First-principles data

hexagonal K2Be2AsBi (P-6m2)
functional: GW (G0W0@PBE)
calculated band gap: 0.66 eV

rhombohedral Mg4TeSe3 (R3m)
functional: DFT-PBE
calculated band gap: 1.54 eV

rhombohedral Al4Ga3As7 (R3m), R3m order with 29% unlike pairs
functional: hybrid DFT (HSE06)
calculated band gap: 1.65 eV

monoclinic Ge4SSe3 (Pm), -3% biaxial strain in the (001) plane
functional: GW (G0W0@PBE)
calculated band gap: 0.28 eV
measured: GeS0.25Se0.75 (alloy, Pnma): band gap 1.27 eV (nanostructure, diffuse reflectance)

monoclinic Co3RuGe2Si2 (Cm), -3% biaxial strain in the (001) plane
functional: DFT-PBE
calculated band gap: 0.00 eV

trigonal MnLi2F6 (P-31c), no spin
functional: DFT-PBE
calculated band gap: 0.00 eV

tetragonal Cu2ThSi2 (P4/nmm)
functional: optB88-vdW
calculated band gap: 0.00 eV

tetragonal GeSiO4 (I-4), -2.4% biaxial strain in the (110) plane
functional: PBE0@PBE
calculated band gap: 7.58 eV

anatase TiO2 (I41/amd), +2% biaxial strain in the (001) plane
functional: PBEsol+D3(BJ)
calculated band gap: 1.90 eV
measured: unstrained TiO2 (anatase, I41/amd): band gap 3.2 eV (bulk)

Al2PAs (R-3m)
functional: DFT-PBE
calculated band gap: 0.00 eV

monoclinic PdCo2VSi2 (P2_1/m)
functional: DFT-PBE
calculated band gap: 0.00 eV

BeLa2Sb2S (P-6m2), on the lattice of BeLa2Sb2Se
functional: hybrid DFT (HSE06)
calculated band gap: 0.99 eV

cubic GeTe (Fm-3m)
functional: PBE0
calculated band gap: 0.96 eV
measured: GeTe (R3m): optical gap 0.8 eV (crystalline, approximate absorption edge, probably Burstein-shifted above the true gap)

orthorhombic KAsO2 (Pbcm), +2% biaxial strain in the (100) plane
functional: PW91
calculated band gap: 3.69 eV

monoclinic W3Nb2TaC5 (Cm), -1% biaxial strain in the (010) plane
functional: DFT-PBEsol
calculated band gap: 0.00 eV

cubic Zn2CaLi (F-43m)
functional: PW91
calculated band gap: 0.00 eV